Calculations on Rb2KAg3Sb2 (R-3m) with PBEsol yield a bulk modulus B of 20 GPa.

Calculations on SrSn3Ti4O12 (Amm2) (at 16 GPa) with MVS (remark: doubtful) yield an effective mass of electrons of 0.90 m0.

With HSE06, we obtain for TaCo (Pm-3m) (remark: not the ground state) an average volume per atom of 14.6 A^3/atom.

Calculations on CdZn4S3Se2 (I-4m2) with PBEsol yield a bulk modulus B of 70 GPa.

With HSE06, we obtain for Ba3SrTaNbO9 (P3m1) (+2% biaxial strain in the (0001) plane) a lattice parameter a of 6.057 Å, a c of 7.484 Å, a mass density of 6.408 g/cm³, a nearest-neighbor distance averaged over all atoms of 2.173 Å, a minimum distance from Ba to its nearest neighbors of 2.858 Å and a distance from Ba to its farthest first-shell neighbor of 3.032 Å.

With PBEsol, we obtain for Ti3Pt4Bi4 (I-42m) (remark: without LO-TO splitting) a highest-frequency Γ mode without LO–TO splitting of 250 cm-1.

Calculations on LaAu2ZnSb (P4/nmm) with mBEEF (remark: doubtful: it includes the strain energy of another functional's geometry) yield a formation energy per atom of -0.75 eV/atom.

With HSE06, we obtain for Al3Ga3Sb4As2 (P3m1) (remark: doubtful: it includes the strain energy of another functional's geometry) a formation energy per atom of -0.33 eV/atom.

With r2SCAN+rVV10, we obtain for Sn3S3Se2Te (P3m1) (+1.6% biaxial strain in the (0001) plane) (remark: doubtful: the average over energy may be far from the value at the Fermi level itself, and can even change the other way) a density of states within about 0.2 eV of the Fermi energy of 0.125 states/eV per atom.

Calculations on LaAuSe (P4/nmm) with sX-LDA (remark: doubtful: the gap is so narrow that the bands may be crossed or inverted) yield a calculated smallest valence-to-conduction band gap at the same k-point of 1.527 eV.

Calculations on Ni2PdAl (P4/mmm) with EAM (force field) yield a bulk modulus B of 100 GPa.

Calculations on Ti6NiAl (Pm-3) (-1% biaxial strain in the (001) plane) with r2SCAN yield a calculated VBM–CBM gap of 0.00 eV.

With PBEsol, we obtain for Mg2HgZnSe3S (Cm) (at 4.5 GPa) an average volume per atom of 23.2 A^3/atom.

Calculations on HgZnSTe (R3m) with Stillinger-Weber (force field) yield a bulk modulus B of 65 GPa.

With r2SCAN, we obtain for TiAgGa (P63/mmc) (+1.5% biaxial strain in the (0001) plane) (remark: doubtful) a ΔE vs. the undeformed cell of 5.900 meV/atom.

Calculations on La4Al3In (C2/m) with OFR2 yield a density of states within about 0.2 eV of the Fermi energy of 0.551 states/eV per atom.

With PET-OMAD-S+D3(BJ) (machine-learned potential), we obtain for wolframite-type MgWO4 (P2/c) (+1.5% uniaxial strain along [100], other dimensions held) a ΔE vs. the undeformed cell of 1.637 meV/atom and a σ_uniaxial (tensile > 0) of 3.209 GPa.

With r2SCAN, we obtain for Nb5W4Co (P4/mmm) (-1.5% biaxial strain in the (100) plane) (remark: not the ground state; doubtful) a c of 15.62 Å, a mass density of 13.00 g/cm³, a nearest-neighbor distance averaged over all atoms of 2.745 Å, a minimum distance from W to its nearest neighbors of 2.750 Å, a distance from W to its farthest first-shell neighbor of 3.257 Å and a perpendicular strain ε_⊥ along the (100) normal of 1.476 %.

With r2SCAN, we obtain for Fe3Pd8 (C2/m) a bulk modulus B of 183 GPa.

With r2SCAN, we obtain for Ga2SiSe (Fdd2) an average volume per atom of 23.1 A^3/atom.

With HSE06, we obtain for NaCrTe2 (R-3m) (remark: doubtful: the gap is so narrow that the bands may be inverted) an effective mass of electrons of 0.28 m0.

Calculations on La2Ni2In (P4/mbm) (+3.6% biaxial strain in the (100) plane) with r2SCAN yield a calculated VBM–CBM gap of 0.00 eV. When unstrained La2Ni2In (P4/mbm) is measured, the band gap is 0 eV (a metal, no gap).

Calculations on InGaTe2 (P3m1) with LDA yield a calculated VBM–CBM gap of 0.00 eV.

Calculations on CaCuZn2Se4 (I-42m) with PET-MAD-S 1.6 (machine-learned potential) yield an average volume per atom of 24.9 A^3/atom.